DFT results

Hf1 Pt1 S4 [P3̄m1], lattice fixed to that of HfZrS₄ | HSE06+D3(BJ) | theoretical minimum direct energy gap 2.261 eV
ZnSiN2 [R3m], -1.5% biaxial strain in the (10-10) plane, other dimensions held | HSE06+D3(BJ) | theoretical minimum direct energy gap 2.204 eV
ordered Ga₀.₄Al₀.₆P₀.₂Sb₀.₈ [R3m] | hybrid DFT (HSE06) | theoretical minimum direct energy gap 0.668 eV
aluminium monoxycarbide [I4̄2d] | GW (G0W0@HSE06) | theoretical minimum direct energy gap 3.832 eV
Cl6 Cs1 Sr1 Tl1 [P312] | HSE12 | theoretical minimum direct energy gap 4.225 eV
Cd2Si2P3Bi [C2] | TASK | theoretical minimum direct energy gap 1.379 eV
tetragonal hafnium dioxide | HLE17 | theoretical minimum direct energy gap 4.980 eV [experimental value: HfO2 (monoclinic, P21/c): smallest direct gap = 5.61 eV (powder, 300 K, diffuse reflectance)]
Mo2 S4 Te2 W1 [Cm], under uniaxial strain of -1% in the [010] direction | r²SCAN+D3(BJ) | theoretical minimum direct energy gap 1.451 eV
Bi1 Br6 K1 Na2 [R3] | hybrid DFT (HSE06) | theoretical minimum direct energy gap 4.603 eV
CdHe2HfF6 [Fm-3m], on the lattice of CdHe2TiF6 | DFT (LDA) | theoretical minimum direct energy gap 6.983 eV
Au1 In1 Li1 Y1 [F4̄3m] | hybrid DFT (HSE06) | theoretical minimum direct energy gap 1.252 eV
Cd4Se3Te [Pmm2] | WC | theoretical minimum direct energy gap 0.239 eV
Bi2Se2Te [Immm] | OFR2 | theoretical minimum direct energy gap 0.525 eV [experimental value: Bi2Se2Te (alloy, R-3m): band gap = 0.25 eV (ARPES at 10-80 K)]
ordered LaIn₀.₅Ga₀.₅O₃ [R3̄] | PBE0 | theoretical minimum direct energy gap 5.789 eV
stannite Cu₂HgSnSe₄ [I4̄2m], under uniaxial strain of +1% in the [110] direction | HISS | theoretical minimum direct energy gap 0.785 eV | E_strain 0.614 meV atom⁻¹ | tension-positive uniaxial stress 0.769 GPa [experimental value: unstrained Cu2HgSnSe4 (tetragonal, I-42m): band gap = 0.17 eV]
Na8SF6 [R-3], on the lattice of Ag8SF6 | DFT-PBEsol | theoretical minimum direct energy gap 2.877 eV